Computed values

Compound  Space group  System  measured  Method  Result
ordered Ta0.75Nb0.25Co2  R3m, rhombohedral  spin-polarized, FM  -  DFT (PBE)  a 4.752 Å; lattice parameter c 23.28 Å; density ρ 12.12 g/cm^3; mean nearest-neighbour (NN) spacing 2.504 Å
Mo2W2S7Te  P3m1, trigonal  (0001)-plane biaxial strain: +1.5%  -  PBE+D3(BJ)  a 3.238 Å; lattice parameter c 24.51 Å; density ρ 6.801 g/cm^3; mean nearest-neighbour (NN) spacing 2.443 Å; d_min(W–first shell) 2.425 Å; largest W–ligand distance in the first coordination shell 2.426 Å
intermetallic VAg3  Pm-3m, cubic  -  -  DFT (PBE)  a 4.134 Å; density ρ 8.801 g/cm^3; mean nearest-neighbour (NN) spacing 2.923 Å; d_min(Ag–first shell) 2.923 Å; largest Ag–ligand distance in the first coordination shell 2.923 Å
RuCo2Si6  P-3m1  -  -  DFT (PBE)  a 3.804 Å; lattice parameter c 9.743 Å; density ρ 5.269 g/cm^3; mean nearest-neighbour (NN) spacing 2.308 Å
copper cobalt fluoride CuCoF3  R-3c, rhombohedral  -  -  PBE+U  a 5.473 Å; lattice parameter c 13.99 Å
Cd2Bi  P6/mmm  -  -  DFT (PBE)  a 4.995 Å; lattice parameter c 3.741 Å; density ρ 8.911 g/cm^3; mean nearest-neighbour (NN) spacing 3.068 Å; shortest interatomic distance involving Bi 3.437 Å
zinc indium oxide ZnIn2O4  Pnma, orthorhombic  -  -  DFT (PBEsol)  a 10.42 Å; b 3.291 Å; lattice parameter c 10.51 Å; density ρ 6.612 g/cm^3; mean nearest-neighbour (NN) spacing 2.002 Å; d_min(O–first shell) 1.847 Å
intermetallic Eu2CoIn8  P4/mmm, tetragonal  -  -  PBE+U  a 4.693 Å; lattice parameter c 12.57 Å
cadmium tin oxide CdSnO2  P2_1/m, monoclinic  pressurized to 9 GPa  -  PBE+D3(BJ)  a 5.009 Å; b 3.316 Å; lattice parameter c 7.361 Å; density ρ 7.189 g/cm^3; mean nearest-neighbour (NN) spacing 2.100 Å
lead bismuth telluride PbBi6Te10  R-3m, rhombohedral  -  a = 4.401, c = 102.538 Å (powder X-ray diffraction)  PBE+D3(BJ)  a 4.403 Å; lattice parameter c 101.7 Å; density ρ 7.983 g/cm^3; mean nearest-neighbour (NN) spacing 3.113 Å; d_min(Te–first shell) 3.065 Å; largest Te–ligand distance in the first coordination shell 3.243 Å
GeSi5  C2/m, monoclinic  -2% [010] uniaxial strain  -  DFT (PBEsol)  a 20.22 Å; b 3.801 Å; lattice parameter c 6.739 Å; density ρ 2.903 g/cm^3; mean nearest-neighbour (NN) spacing 2.351 Å; d_min(Si–first shell) 2.341 Å
ordered Hf0.5Zr0.5  P-6m2, hexagonal  -  -  DFT (PBEsol)  a 3.168 Å; lattice parameter c 5.064 Å; density ρ 10.17 g/cm^3; mean nearest-neighbour (NN) spacing 3.124 Å; d_min(Zr–first shell) 3.124 Å; largest Zr–ligand distance in the first coordination shell 3.168 Å
CdLi2SiS4  I-4, tetragonal  -3% [001] uniaxial strain  unstrained CdLi2SiS4 (orthorhombic, Pmn21): density 2.88 g/cm³ (X-ray density)  DFT (PBE)  a 5.722 Å; lattice parameter c 10.34 Å; density ρ 2.774 g/cm^3; mean nearest-neighbour (NN) spacing 2.279 Å; d_min(S–first shell) 2.147 Å; largest S–ligand distance in the first coordination shell 2.545 Å
SnGe3HfSiN8  Pm  -  -  DFT (PBE)  a 8.169 Å; b 3.192 Å; lattice parameter c 8.411 Å; density ρ 5.666 g/cm^3; mean nearest-neighbour (NN) spacing 1.862 Å; lattice parameter β (conventional cell) 118.9 degrees
ordered Mg0.25Zn0.75Se  P3m1, trigonal  (0001)-plane biaxial strain: +3%  -  DFT (PBE)  a 4.213 Å; lattice parameter c 13.18 Å; density ρ 4.394 g/cm^3; mean nearest-neighbour (NN) spacing 2.506 Å; d_min(Se–first shell) 2.483 Å; largest Se–ligand distance in the first coordination shell 2.604 Å
intermetallic AgCuAl2  P2/m, monoclinic  (001)-plane biaxial strain: -1.2%  -  DFT (PBE)  a 4.575 Å; b 2.864 Å; lattice parameter c 4.970 Å; density ρ 6.131 g/cm^3; mean nearest-neighbour (NN) spacing 2.699 Å; d_min(Cu–first shell) 2.699 Å